Relaxed structures from a DFT study of I on C's site in C (Fd-3m)

They can include metastable forms and reference structures, such as a clean host or a free molecule. Learned potentials proposed many of the starting structures, and made any amorphous part.

A periodic cell (C279I, charge -2, atomic moments summing to 0.5 μB), relaxed in r2SCAN with forces of up to 0.12 eV/Å left:
280
Lattice="0 -7.1195 10.6792 -7.1195 -10.6792 0 10.6792 0 -7.1195" pbc="T T T"
I 3.693 -10.491 -7.058
C 9.495 -1.146 -6.244
C 4.899 -7.55 -5.79
C 6.68 -5.77 -5.792
C 8.461 -3.978 -5.801
C 2.997 -9.213 -5.629
C 8.429 -0.37 -5.593
C 3.994 -8.42 -4.867
C 5.788 -6.663 -4.9
C 7.568 -4.877 -4.905
C 5.793 -3.108 -4.903
C 9.351 -3.123 -4.858
C 2.174 -10.143 -4.756
C 7.543 -1.322 -4.837
C 3.122 -11.099 -3.954
C 4.891 -9.337 -4.003
C 6.675 -7.557 -4.011
C 3.113 -7.528 -3.98
C 4.897 -5.774 -4.007
C 6.679 -3.996 -4.008
C 4.899 -2.224 -4.008
C 8.449 -2.224 -3.977
C 6.65 -0.442 -3.97
C 1.299 -9.293 -3.921
C 2.225 -12.005 -3.095
C 0.421 -10.218 -3.075
C 4.007 -10.22 -3.097
C 2.21 -8.417 -3.079
C 5.782 -8.449 -3.122
C 0.442 -6.663 -3.111
C 4.001 -6.654 -3.107
C 7.566 -6.67 -3.12
C 2.225 -4.89 -3.117
C 5.79 -4.889 -3.119
C 4.013 -3.115 -3.118
C 7.565 -3.115 -3.102
C 5.776 -1.334 -3.098
C 3.114 -12.899 -2.219
C -2.225 -11.123 -2.218
C 1.325 -11.118 -2.207
C 4.896 -11.117 -2.223
C -0.459 -9.335 -2.203
C 3.102 -9.328 -2.216
C 4.886 -7.557 -2.234
C 1.329 -7.539 -2.205
C -0.445 -5.775 -2.23
C 3.116 -5.772 -2.22
C 6.676 -5.782 -2.23
C 1.34 -4.004 -2.233
C 4.901 -4.004 -2.226
C 8.456 -4.006 -2.219
C 3.127 -2.227 -2.229
C 6.673 -2.227 -2.215
C 2.228 -13.788 -1.339
C 0.442 -12.016 -1.324
C 4.004 -12.007 -1.338
C -1.34 -10.229 -1.322
C 2.215 -10.227 -1.328
C 5.776 -10.233 -1.348
C 7.558 -8.456 -1.349
C -3.095 -8.438 -1.34
C 0.438 -8.441 -1.323
C 3.985 -8.447 -1.345
C -1.33 -6.661 -1.337
C 2.218 -6.656 -1.325
C 5.776 -6.675 -1.35
C 0.443 -4.88 -1.337
C 4.012 -4.897 -1.333
C 7.572 -4.899 -1.331
C 2.249 -3.136 -1.334
C 5.79 -3.119 -1.329
C 4.012 -1.336 -1.331
C 3.113 -14.673 -0.46
C 4.892 -12.895 -0.458
C 4.86 -9.343 -0.475
C 6.651 -7.566 -0.474
C -2.215 -5.763 -0.45
C -0.464 -3.985 -0.456
C 1.366 -2.253 -0.464
C 1.333 -12.91 -0.44
C -3.985 -11.119 -0.441
C -0.447 -11.123 -0.438
C 3.104 -11.124 -0.447
C -2.22 -9.335 -0.439
C 1.327 -9.337 -0.44
C -0.446 -7.551 -0.44
C 3.104 -7.556 -0.446
C -3.965 -7.519 -0.446
C 1.331 -5.769 -0.441
C 4.894 -5.788 -0.45
C 8.461 -5.789 -0.442
C 3.131 -4.014 -0.446
C 6.679 -4.013 -0.441
C 4.902 -2.229 -0.442
C 4.009 -13.776 0.423
C -1.331 -12.018 0.449
C 2.218 -12.018 0.445
C 5.779 -12.014 0.43
C -3.105 -10.228 0.448
C 0.441 -10.232 0.448
C 3.986 -10.238 0.433
C 5.728 -8.467 0.394
C -4.844 -8.404 0.428
C -1.333 -8.444 0.448
C 2.217 -8.449 0.445
C 0.443 -6.662 0.448
C 3.995 -6.673 0.441
C 7.538 -6.681 0.417
C -3.092 -6.644 0.438
C -1.331 -4.874 0.437
C 2.224 -4.887 0.447
C 5.786 -4.905 0.445
C 9.379 -4.905 0.448
C 0.431 -3.093 0.446
C 4.023 -3.131 0.448
C 0.451 -13.81 0.453
C 2.278 -1.374 0.462
C 6.559 -9.394 1.245
C 1.343 -14.713 1.343
C -3.971 -12.929 1.337
C -0.442 -12.913 1.337
C 3.107 -12.911 1.329
C -2.217 -11.123 1.337
C 1.33 -11.126 1.334
C 4.866 -11.141 1.323
C -3.993 -9.334 1.331
C -0.445 -9.339 1.337
C 3.103 -9.346 1.329
C 1.331 -7.558 1.335
C 4.874 -7.571 1.321
C 8.331 -7.626 1.265
C -2.218 -7.55 1.334
C -0.445 -5.771 1.334
C 3.11 -5.782 1.334
C 6.665 -5.8 1.328
C 10.34 -5.708 1.251
C 1.329 -3.996 1.336
C 4.902 -4.016 1.333
C -5.671 -11.233 1.441
C -0.41 -2.231 1.454
C 7.383 -8.547 2.073
C 4.057 -15.513 2.152
C -1.333 -13.803 2.225
C 2.222 -13.81 2.224
C -3.102 -12.018 2.228
C 0.444 -12.019 2.223
C 3.989 -12.024 2.215
C 5.738 -10.26 2.196
C -4.876 -10.234 2.235
C -1.332 -10.232 2.225
C 2.218 -10.237 2.221
C 0.444 -8.45 2.225
C 3.991 -8.46 2.217
C -3.109 -8.446 2.222
C -1.331 -6.665 2.224
C 2.222 -6.673 2.224
C 5.767 -6.687 2.219
C 0.444 -4.89 2.229
C 4.006 -4.9 2.223
C 7.555 -4.929 2.232
C 2.235 -3.121 2.233
C -6.613 -12.048 2.321
C 8.967 -7.063 2.455
C 8.306 -9.426 2.861
C -0.449 -14.695 3.113
C 3.121 -14.691 3.11
C -2.219 -12.908 3.113
C 1.332 -12.911 3.111
C 4.893 -12.9 3.106
C -3.984 -11.12 3.128
C -0.444 -11.125 3.112
C 3.107 -11.131 3.109
C 6.659 -11.128 3.097
C 4.875 -9.358 3.105
C -2.22 -9.339 3.113
C 1.333 -9.345 3.112
C -0.444 -7.559 3.114
C 3.11 -7.567 3.11
C 6.626 -7.604 3.102
C -2.223 -5.776 3.111
C 1.335 -5.783 3.114
C 4.89 -5.792 3.109
C -0.446 -4.015 3.136
C 3.119 -4.011 3.113
C -5.754 -12.922 3.17
C 9.058 -8.304 3.162
C 8.363 -5.846 3.16
C -1.345 -15.58 4.007
C 2.179 -15.554 4.026
C -3.113 -13.797 4.001
C 0.429 -13.79 4.001
C 4.004 -13.793 3.997
C -4.875 -12.016 4.024
C -1.335 -12.014 4
C 2.221 -12.018 3.998
C 5.78 -12.012 3.992
C -3.106 -10.232 4.006
C 0.445 -10.234 4.001
C 3.997 -10.24 3.997
C 7.555 -10.218 3.96
C -1.333 -8.451 4.002
C 2.223 -8.456 4
C 5.764 -8.465 3.997
C 0.447 -6.674 4.005
C 4.004 -6.678 3.997
C -1.332 -4.901 4.014
C 2.228 -4.897 4.003
C 0.454 -3.126 4.027
C 7.508 -6.683 4.074
C -0.48 -16.466 4.926
C -2.226 -14.687 4.887
C 1.304 -14.661 4.894
C -3.995 -12.907 4.896
C -0.451 -12.903 4.885
C 3.114 -12.901 4.89
C -2.221 -11.125 4.888
C 1.336 -11.127 4.887
C 4.896 -11.121 4.887
C -4.008 -9.342 4.885
C -0.443 -9.342 4.89
C 3.115 -9.348 4.888
C 6.682 -9.327 4.883
C -2.224 -7.562 4.89
C 1.338 -7.564 4.89
C 4.889 -7.57 4.891
C -0.443 -5.789 4.899
C 3.122 -5.788 4.884
C 1.338 -4.013 4.901
C -3.112 -15.574 5.777
C 0.424 -15.56 5.805
C -4.891 -13.794 5.781
C -1.34 -13.796 5.775
C 2.219 -13.781 5.786
C -3.113 -12.022 5.773
C 0.443 -12.017 5.772
C 4.007 -12.009 5.779
C -1.335 -10.239 5.772
C 2.227 -10.236 5.776
C 0.446 -8.451 5.783
C 4.01 -8.457 5.775
C -1.332 -6.678 5.788
C 2.242 -6.674 5.768
C 5.767 -6.675 5.801
C 0.452 -4.9 5.784
C -4.013 -11.133 6.648
C -2.224 -16.463 6.674
C -3.997 -14.682 6.665
C -0.454 -14.673 6.679
C -2.223 -12.913 6.656
C 1.333 -12.897 6.672
C -0.441 -11.133 6.653
C 3.117 -11.121 6.671
C -2.23 -9.353 6.653
C 1.342 -9.346 6.661
C -0.446 -7.56 6.679
C 3.133 -7.566 6.656
C 1.359 -5.793 6.655
C -4.877 -15.566 7.546
C -1.338 -12.033 7.531
C -3.14 -10.256 7.521
C 0.447 -10.245 7.537
C -1.349 -8.462 7.55
C 2.251 -8.452 7.54
C -3.097 -17.35 7.551
C -1.337 -15.566 7.569
C -3.11 -13.791 7.555
C 0.463 -6.658 7.557
C -3.963 -16.456 8.424
C -5.758 -14.632 8.422
C -3.999 -12.892 8.443
C -2.23 -11.162 8.394
C -0.437 -9.364 8.425
C 1.373 -7.578 8.418
C -2.218 -14.672 8.452
C -4.828 -17.326 9.3
C -4.875 -13.766 9.329
C -3.113 -12.012 9.323
C -1.363 -10.292 9.254
C 0.541 -8.543 9.269
C -5.6 -16.292 10.109

A periodic cell (C279I, atomic moments summing to 0.6 μB), relaxed in r2SCAN with forces of up to 0.32 eV/Å left:
280
Lattice="0 -7.1195 10.6792 -7.1195 -10.6792 0 10.6792 0 -7.1195" pbc="T T T"
C 4.9 -7.542 -5.775
C 6.678 -5.784 -5.776
C 8.446 -4.022 -5.779
C 8.417 -0.441 -5.797
C 2.986 -9.161 -5.619
C 5.791 -6.668 -4.883
C 7.566 -4.902 -4.883
C 5.781 -3.119 -4.886
C 9.337 -3.118 -4.901
C 7.55 -1.336 -4.893
C 2.177 -10.204 -4.847
C 4.005 -8.403 -4.844
C 3.114 -11.115 -3.996
C 1.301 -9.335 -3.969
C 4.901 -9.337 -3.985
C 6.679 -7.564 -3.996
C 3.12 -7.524 -3.96
C 4.901 -5.778 -3.99
C 6.677 -4.007 -3.995
C 4.893 -2.226 -3.999
C 8.453 -2.223 -4.008
C 6.667 -0.446 -4
C 2.222 -12.012 -3.116
C 0.428 -10.231 -3.098
C 4.005 -10.229 -3.109
C 5.788 -8.453 -3.104
C 2.221 -8.444 -3.095
C 0.446 -6.673 -3.109
C 4.012 -6.657 -3.085
C 7.569 -6.68 -3.106
C 2.232 -4.892 -3.102
C 5.791 -4.894 -3.101
C 4.005 -3.112 -3.107
C 7.567 -3.117 -3.11
C 5.783 -1.337 -3.11
C 3.113 -12.903 -2.228
C -2.222 -11.124 -2.225
C 1.33 -11.122 -2.222
C 4.894 -11.124 -2.226
C -0.452 -9.343 -2.215
C 3.112 -9.34 -2.218
C 1.334 -7.56 -2.214
C 4.903 -7.563 -2.209
C -0.443 -5.79 -2.224
C 3.123 -5.778 -2.207
C 6.684 -5.791 -2.21
C 1.341 -4.017 -2.227
C 4.899 -4.004 -2.215
C 8.459 -4.01 -2.218
C 3.11 -2.221 -2.221
C 6.677 -2.227 -2.221
C 2.227 -13.788 -1.339
C 0.445 -12.014 -1.333
C 4.004 -12.009 -1.343
C -1.336 -10.233 -1.329
C 2.222 -10.233 -1.334
C 5.782 -10.241 -1.339
C 0.444 -8.453 -1.328
C 4.004 -8.456 -1.331
C 7.564 -8.476 -1.343
C -3.096 -8.445 -1.338
C -1.329 -6.675 -1.334
C 2.228 -6.672 -1.325
C 5.798 -6.682 -1.317
C 0.447 -4.902 -1.335
C 4.012 -4.894 -1.323
C 7.575 -4.907 -1.316
C 2.218 -3.114 -1.336
C 5.791 -3.118 -1.329
C 4.007 -1.334 -1.333
C 3.119 -14.666 -0.455
C 4.894 -12.895 -0.46
C 4.887 -9.351 -0.45
C -0.45 -4.018 -0.452
C 1.303 -2.23 -0.464
C 1.335 -12.901 -0.445
C -3.993 -11.116 -0.442
C -0.444 -11.123 -0.443
C 3.11 -11.123 -0.449
C -2.218 -9.34 -0.441
C 1.334 -9.343 -0.443
C -0.442 -7.563 -0.441
C 3.116 -7.565 -0.44
C 6.69 -7.586 -0.428
C -3.965 -7.526 -0.441
C -2.215 -5.782 -0.443
C 1.337 -5.786 -0.44
C 4.907 -5.791 -0.433
C 8.479 -5.805 -0.416
C 3.119 -4.007 -0.44
C 6.685 -4.012 -0.436
C 4.901 -2.229 -0.442
I -6.854 -10.457 0.264
C 0.449 -13.79 0.448
C 4.014 -13.765 0.425
C -1.331 -12.014 0.446
C 2.223 -12.01 0.442
C 5.78 -12.02 0.436
C -3.105 -10.229 0.45
C 0.446 -10.233 0.446
C 3.997 -10.24 0.442
C -1.329 -8.452 0.45
C 2.225 -8.456 0.447
C 5.772 -8.478 0.442
C -4.846 -8.403 0.447
C -3.093 -6.659 0.45
C 0.448 -6.675 0.449
C 4.009 -6.68 0.449
C -1.332 -4.9 0.446
C 2.227 -4.896 0.447
C 9.36 -4.864 0.443
C 0.431 -3.116 0.43
C 4.025 -3.135 0.449
C 7.613 -6.723 0.492
C 5.808 -4.913 0.455
C 2.27 -1.369 0.465
C 1.339 -14.668 1.339
C -3.972 -12.938 1.334
C -0.443 -12.902 1.335
C 3.113 -12.894 1.331
C -2.217 -11.125 1.338
C 1.335 -11.121 1.334
C 4.875 -11.142 1.331
C 6.614 -9.414 1.318
C -3.983 -9.337 1.345
C -0.441 -9.343 1.337
C 3.113 -9.347 1.334
C 8.427 -7.849 1.303
C -2.215 -7.56 1.341
C 1.337 -7.565 1.337
C 4.895 -7.574 1.334
C -0.442 -5.787 1.338
C 3.119 -5.788 1.336
C 10.293 -5.67 1.331
C 1.332 -4.007 1.332
C 4.912 -4.022 1.337
C -0.467 -2.232 1.303
C 6.707 -5.808 1.357
C -5.594 -11.234 1.526
C 4.081 -15.451 2.176
C -1.333 -13.795 2.224
C 2.226 -13.774 2.228
C -3.099 -12.02 2.23
C 0.446 -12.009 2.224
C 3.997 -12.017 2.224
C 5.751 -10.275 2.219
C -1.329 -10.233 2.227
C 2.224 -10.234 2.225
C 7.473 -8.59 2.199
C -3.103 -8.45 2.233
C 0.449 -8.455 2.227
C 4.004 -8.461 2.225
C -1.329 -6.676 2.231
C 2.228 -6.678 2.226
C 5.792 -6.689 2.225
C 0.445 -4.897 2.225
C 4.013 -4.905 2.225
C 7.565 -4.867 2.238
C 2.229 -3.13 2.226
C -6.656 -12.048 2.268
C -4.831 -10.234 2.288
C 9.445 -7.669 2.312
C 9.556 -6.305 2.434
C -0.45 -14.669 3.117
C 3.129 -14.629 3.132
C -5.785 -12.937 3.142
C -2.219 -12.91 3.11
C 1.333 -12.89 3.119
C 4.897 -12.894 3.119
C 6.651 -11.155 3.117
C -0.443 -11.125 3.113
C 3.113 -11.123 3.116
C 4.888 -9.356 3.113
C 8.366 -9.441 3.111
C -2.216 -9.346 3.121
C 1.337 -9.345 3.115
C -0.44 -7.566 3.118
C 3.117 -7.569 3.115
C 6.673 -7.587 3.095
C -2.223 -5.79 3.123
C 1.337 -5.788 3.115
C 4.9 -5.793 3.114
C -0.446 -4.01 3.115
C 3.119 -4.015 3.113
C 1.334 -16.352 3.171
C -3.963 -11.122 3.153
C 9.207 -8.474 3.927
C -1.336 -15.572 4.001
C -3.113 -13.8 3.999
C 0.43 -13.768 4.013
C 4.011 -13.768 4.017
C -4.888 -12.021 4.016
C -1.336 -12.021 3.998
C 2.226 -12.006 4.009
C 5.778 -12.023 4.01
C 7.529 -10.288 4.012
C -3.093 -10.242 4.023
C 0.448 -10.236 4.002
C 4.003 -10.237 4.007
C -1.329 -8.458 4.006
C 2.227 -8.457 4.005
C 5.784 -8.465 4.002
C 0.448 -6.678 4.007
C 4.008 -6.68 4.003
C 7.565 -6.662 3.992
C -1.334 -4.9 4.009
C 2.228 -4.902 4.004
C 0.446 -3.131 4.016
C 2.177 -15.453 4.081
C -0.448 -16.458 4.889
C -2.224 -14.687 4.889
C 1.307 -14.611 4.934
C -4.002 -12.914 4.892
C -0.452 -12.899 4.89
C 3.117 -12.885 4.91
C -2.215 -11.144 4.886
C 1.336 -11.124 4.894
C 4.894 -11.125 4.902
C -0.443 -9.355 4.889
C 6.664 -9.358 4.898
C -4.005 -9.349 4.895
C 3.117 -9.347 4.894
C -2.224 -7.573 4.898
C 1.336 -7.569 4.895
C 4.897 -7.57 4.891
C -0.443 -5.79 4.898
C 3.117 -5.789 4.892
C 1.335 -4.014 4.897
C -3.11 -15.576 5.777
C 0.432 -15.559 5.797
C -4.894 -13.797 5.778
C -1.338 -13.796 5.781
C 2.223 -13.758 5.816
C -3.115 -12.029 5.777
C 0.445 -12.023 5.778
C 4.009 -12.006 5.797
C -1.333 -10.276 5.756
C 2.229 -10.236 5.783
C 0.446 -8.463 5.783
C 4.008 -8.457 5.782
C -1.332 -6.686 5.79
C 2.227 -6.676 5.782
C 5.788 -6.674 5.779
C 0.447 -4.895 5.783
C -2.239 -9.414 6.614
C -2.216 -16.464 6.664
C -3.998 -14.683 6.663
C -0.451 -14.68 6.68
C -2.225 -12.915 6.668
C 1.338 -12.891 6.69
C -0.44 -11.156 6.652
C -4.013 -11.144 6.662
C 3.118 -11.12 6.683
C 1.338 -9.357 6.666
C -0.462 -7.585 6.671
C 3.12 -7.565 6.666
C 1.333 -5.78 6.668
C -3.097 -17.352 7.547
C -4.881 -15.56 7.548
C -3.132 -10.276 7.543
C 0.454 -10.288 7.531
C -1.358 -8.59 7.47
C -1.334 -15.572 7.566
C -3.111 -13.796 7.56
C -1.335 -12.034 7.555
C 2.226 -8.454 7.552
C 0.436 -6.661 7.563
C -3.969 -16.455 8.421
C -5.746 -14.612 8.422
C -3.995 -12.897 8.449
C -2.233 -11.153 8.441
C -0.448 -9.441 8.363
C 1.322 -7.558 8.417
C -2.218 -14.681 8.453
C 0.359 -8.469 9.202
C -4.846 -17.323 9.298
C -4.87 -13.761 9.339
C -3.115 -12.024 9.34
C -1.351 -10.281 9.324
C -5.62 -16.279 10.105

A periodic cell (C279I, charge +2, atomic moments summing to 0.7 μB), relaxed in r2SCAN with forces of up to 0.39 eV/Å left:
280
Lattice="0 -7.1195 10.6792 -7.1195 -10.6792 0 10.6792 0 -7.1195" pbc="T T T"
C 9.28 -1.401 -6.717
I 3.917 -10.323 -6.585
C 4.89 -7.532 -5.778
C 6.676 -5.776 -5.784
C 8.453 -4.008 -5.788
C 8.437 -0.433 -5.797
C 2.899 -9.052 -5.563
C 5.789 -6.66 -4.888
C 7.566 -4.891 -4.893
C 5.784 -3.114 -4.895
C 9.345 -3.117 -4.895
C 7.562 -1.334 -4.896
C 2.16 -10.191 -4.829
C 3.991 -8.363 -4.822
C 3.125 -11.111 -3.986
C 1.285 -9.323 -3.955
C 4.895 -9.339 -3.98
C 6.676 -7.559 -4.003
C 4.893 -5.77 -3.998
C 6.676 -3.999 -4.006
C 4.896 -2.224 -4.006
C 8.458 -2.22 -4.009
C 6.67 -0.441 -4.004
C 3.106 -7.504 -3.949
C 2.225 -12.012 -3.112
C 0.423 -10.229 -3.092
C 4.007 -10.227 -3.097
C 2.213 -8.435 -3.086
C 5.787 -8.445 -3.107
C 0.44 -6.668 -3.109
C 7.565 -6.671 -3.115
C 4.001 -6.643 -3.088
C 2.226 -4.889 -3.11
C 5.788 -4.887 -3.114
C 4.008 -3.115 -3.116
C 7.567 -3.111 -3.118
C 5.787 -1.337 -3.117
C 3.118 -12.905 -2.221
C -2.217 -11.124 -2.227
C 1.332 -11.119 -2.219
C 4.899 -11.124 -2.214
C -0.456 -9.34 -2.212
C 3.109 -9.335 -2.212
C 1.327 -7.553 -2.209
C 4.889 -7.554 -2.219
C -0.448 -5.783 -2.223
C 3.115 -5.768 -2.209
C 6.673 -5.781 -2.227
C 1.336 -4.01 -2.228
C 4.897 -4.002 -2.223
C 8.455 -4.002 -2.229
C 3.119 -2.227 -2.227
C 6.679 -2.223 -2.227
C 2.223 -13.792 -1.338
C 0.446 -12.013 -1.334
C 4.004 -12.011 -1.333
C -1.336 -10.233 -1.329
C 2.221 -10.231 -1.329
C 5.784 -10.231 -1.331
C -3.103 -8.451 -1.335
C 7.559 -8.453 -1.341
C 0.439 -8.449 -1.326
C 4.002 -8.448 -1.33
C -1.334 -6.672 -1.332
C 2.223 -6.667 -1.326
C 5.779 -6.672 -1.34
C 0.447 -4.899 -1.335
C 4.006 -4.889 -1.329
C 7.564 -4.891 -1.341
C 2.233 -3.123 -1.338
C 5.791 -3.115 -1.338
C 4.018 -1.341 -1.34
C 3.114 -14.681 -0.453
C 4.894 -12.899 -0.45
C 6.659 -7.564 -0.461
C 8.448 -5.785 -0.459
C -0.446 -4.015 -0.45
C 1.334 -12.903 -0.446
C -3.974 -11.131 -0.442
C -0.442 -11.122 -0.443
C 3.112 -11.122 -0.444
C -2.217 -9.341 -0.441
C 1.332 -9.34 -0.441
C 4.889 -9.343 -0.445
C -0.446 -7.56 -0.439
C 3.112 -7.56 -0.441
C -3.979 -7.536 -0.446
C -2.221 -5.779 -0.445
C 1.335 -5.784 -0.44
C 4.894 -5.783 -0.445
C 3.124 -4.009 -0.44
C 6.676 -4.005 -0.448
C 1.34 -2.249 -0.447
C 4.908 -2.231 -0.444
C 0.445 -13.793 0.442
C 4.001 -13.78 0.43
C -1.327 -12.015 0.445
C 2.221 -12.01 0.443
C 5.781 -12.012 0.443
C -3.096 -10.235 0.45
C 0.445 -10.23 0.446
C 4 -10.232 0.443
C -1.331 -8.45 0.45
C 2.224 -8.452 0.447
C 5.775 -8.455 0.438
C -3.102 -6.66 0.448
C 0.446 -6.672 0.449
C 4.004 -6.674 0.445
C 7.538 -6.677 0.414
C -1.332 -4.896 0.446
C 2.23 -4.899 0.447
C 5.789 -4.9 0.443
C 9.338 -4.89 0.431
C 0.451 -3.132 0.442
C 4.034 -3.139 0.448
C -4.853 -8.411 0.45
C 2.313 -1.405 0.457
C 1.333 -14.682 1.33
C -3.947 -12.957 1.344
C -0.442 -12.905 1.335
C 3.111 -12.896 1.33
C -2.209 -11.127 1.342
C 1.333 -11.12 1.334
C 4.888 -11.123 1.331
C 6.659 -9.351 1.324
C -3.976 -9.345 1.344
C -0.442 -9.341 1.338
C 3.112 -9.343 1.334
C -2.218 -7.558 1.338
C 1.336 -7.563 1.337
C 4.89 -7.566 1.332
C 8.4 -7.575 1.275
C -0.443 -5.785 1.338
C 3.118 -5.788 1.337
C 6.67 -5.789 1.326
C 10.228 -5.788 1.303
C 1.343 -4.017 1.34
C 4.91 -4.019 1.335
C -0.434 -2.243 1.324
C -5.504 -11.336 1.547
C 9.274 -6.69 2.134
C 4 -15.531 2.18
C -1.33 -13.799 2.224
C 2.216 -13.781 2.218
C -3.084 -12.026 2.239
C 0.443 -12.008 2.222
C 4 -12.009 2.221
C -1.327 -10.231 2.229
C 2.223 -10.231 2.223
C 5.775 -10.239 2.22
C 0.447 -8.452 2.226
C 4.002 -8.455 2.222
C 7.536 -8.466 2.207
C -3.103 -8.447 2.233
C -1.331 -6.672 2.229
C 2.227 -6.676 2.225
C 5.78 -6.677 2.22
C 0.448 -4.9 2.228
C 4.011 -4.903 2.226
C 7.558 -4.892 2.217
C 2.242 -3.142 2.236
C -6.635 -12.078 2.289
C -4.81 -10.245 2.295
C 1.313 -16.463 3.111
C -0.45 -14.681 3.113
C 3.105 -14.654 3.116
C -2.211 -12.91 3.122
C 1.326 -12.892 3.113
C 4.89 -12.895 3.112
C -0.444 -11.122 3.117
C 3.111 -11.12 3.111
C 6.661 -11.134 3.111
C 8.405 -9.394 3.094
C -2.215 -9.343 3.123
C 1.335 -9.343 3.114
C 4.89 -9.346 3.11
C -0.441 -7.563 3.116
C 3.115 -7.566 3.113
C 6.662 -7.569 3.107
C -2.224 -5.783 3.115
C 1.339 -5.788 3.116
C 4.894 -5.789 3.114
C -0.441 -4.01 3.117
C 3.125 -4.019 3.122
C -5.766 -12.951 3.163
C -3.95 -11.13 3.169
C -1.339 -15.573 4.002
C 2.153 -15.484 4.018
C -3.109 -13.799 4.009
C 0.416 -13.767 4.003
C 3.999 -13.774 4.006
C -4.88 -12.023 4.032
C -1.335 -12.01 4.01
C 2.22 -12.005 4.002
C 5.779 -12.014 4.003
C 7.542 -10.256 4
C -3.09 -10.233 4.031
C 0.446 -10.232 4.003
C 4.003 -10.233 4.001
C -1.33 -8.451 4.006
C 2.227 -8.455 4.002
C 5.779 -8.457 4.002
C 0.448 -6.675 4.004
C 4.006 -6.679 4.003
C 7.548 -6.671 3.998
C -1.335 -4.895 4.004
C 2.229 -4.903 4.009
C 0.449 -3.136 4.026
C -0.456 -16.459 4.894
C -2.225 -14.685 4.896
C 1.278 -14.625 4.902
C -3.996 -12.91 4.907
C -0.457 -12.893 4.894
C 3.107 -12.887 4.898
C -2.215 -11.123 4.906
C 1.332 -11.122 4.893
C 4.893 -11.12 4.893
C -4.004 -9.342 4.899
C -0.444 -9.346 4.892
C 3.116 -9.345 4.89
C 6.669 -9.346 4.89
C -2.226 -7.564 4.891
C 1.338 -7.567 4.891
C 4.894 -7.567 4.893
C -0.444 -5.786 4.891
C 3.118 -5.79 4.894
C 1.338 -4.017 4.905
C -3.113 -15.576 5.783
C 0.417 -15.557 5.794
C -4.892 -13.797 5.788
C -1.343 -13.789 5.786
C 2.211 -13.76 5.798
C -3.111 -12.015 5.791
C 0.439 -12.013 5.78
C 4.005 -12.005 5.786
C -1.331 -10.24 5.783
C 2.227 -10.235 5.779
C 0.448 -8.458 5.776
C 4.007 -8.458 5.781
C -1.337 -6.674 5.776
C 2.228 -6.679 5.78
C 5.783 -6.675 5.782
C 0.446 -4.9 5.784
C -2.22 -16.463 6.67
C -4.002 -14.685 6.672
C -0.458 -14.674 6.682
C -2.228 -12.906 6.677
C 1.326 -12.889 6.681
C -4.007 -11.125 6.673
C -0.445 -11.135 6.663
C 3.114 -11.12 6.675
C -2.233 -9.352 6.659
C 1.336 -9.352 6.663
C -0.449 -7.571 6.657
C 3.12 -7.567 6.666
C 1.337 -5.788 6.666
C 0.446 -10.262 7.537
C -1.347 -8.469 7.531
C 0.444 -6.679 7.544
C -3.101 -17.357 7.551
C -4.892 -15.573 7.552
C -1.34 -15.571 7.568
C -3.117 -13.795 7.566
C -1.337 -12.021 7.56
C -3.12 -10.239 7.558
C 2.232 -8.462 7.552
C -3.978 -16.463 8.428
C -5.784 -14.656 8.425
C -2.233 -11.137 8.445
C -0.451 -9.401 8.396
C 1.333 -7.574 8.424
C -2.223 -14.68 8.456
C -4.007 -12.901 8.45
C -4.852 -17.359 9.302
C -4.894 -13.781 9.341
C -3.119 -12.018 9.341
C -1.344 -10.263 9.327
C 0.434 -8.528 9.255
C -0.659 -7.786 9.944
C -5.645 -16.322 10.093
